Q: What does r²SCAN give for Ba2Bi2O7 (C2/m)?
A: The volume is 22 Å3/atom.

Task: estimate the PBEsol result for ZnCoO2 (Pmmm).
Answer: magnetic moment per atom 0.0 Bohr magnetons per atom

Q: What does r²SCAN give for chalcopyrite ZnGeAs2 (I-42d) (+3% biaxial strain in the (100) plane)?
A: The volume is 23 Å3/atom.
In experiments on unstrained ZnGeAs2 (I-42d), the volume is 22.40 Å³/atom (diffraction).

Q: What does HSE06 give for Ti4Mo3 (Cm) (at a pressure of 15 GPa)?
A: The volume is 15 Å3/atom.

Q: What does LDA give for PtBi2SnO6 (R3)?
A: The volume is 14 Å3/atom.

Task: estimate the PET-MAD-S 1.6 (machine-learned potential) result for Ge4SeTe3 (Cm).
Answer: shear modulus (VRH average) 22.60 GPa, VRH-averaged elastic modulus E 54.45 GPa, Poisson's ratio νH in the Hill approximation 0.205, aggregate compressional wave velocity VP 3.243 km s⁻¹, polycrystalline shear wave velocity 1.976 km s⁻¹ and ΘD (elastic) 216.7 K

Q: What does PET-OMat-S (machine-learned potential) give for SnSe (tin selenide) (I4/m) ((001) in-plane biaxial strain of +0.8%)?
A: The E_strained − E_unstrained is 0.210 meV/atom and the average in-plane stress (tensile positive) is 0.123 GPa.

Q: What does PBEsol give for Ti2Fe3Al (P4/mmm)?
A: The lattice constant a is 2.908 Å, the c is 8.639 Å, the ρ is 6.597 g/cm3 and the mean nearest-neighbor separation is 2.498 Å.

Q: What does HSE06 give for Ba2PbTiO6 (Fm-3m) ((001) in-plane biaxial strain of +1%)?
A: The theoretical minimum vertical band gap is 2.853 eV.

Task: estimate the PBEsol result for Co2NiAg3 (P3m1) ((0001) in-plane biaxial strain of +1%).
Answer: density of states within about 0.2 eV of the Fermi energy 1.030 states/eV per atom, spin polarization near the Fermi level -69.17 %, maximum atom-resolved spin moment 1.790 μB and average in-plane stress (tensile positive) 3.020 GPa

Q: What does MACE-MPA-0 (machine-learned potential) give for V2CoGa (Immm) (remark: doubtful: it relaxed to a cell whose proportions differ from the given one's by over 8%)?
A: The E_form is -0.2 eV atom⁻¹.

Q: What does N12 give for Pd6CdSb (P4/mmm)?
A: The density of states within about 0.2 eV of the Fermi energy is 0.639 states/eV per atom.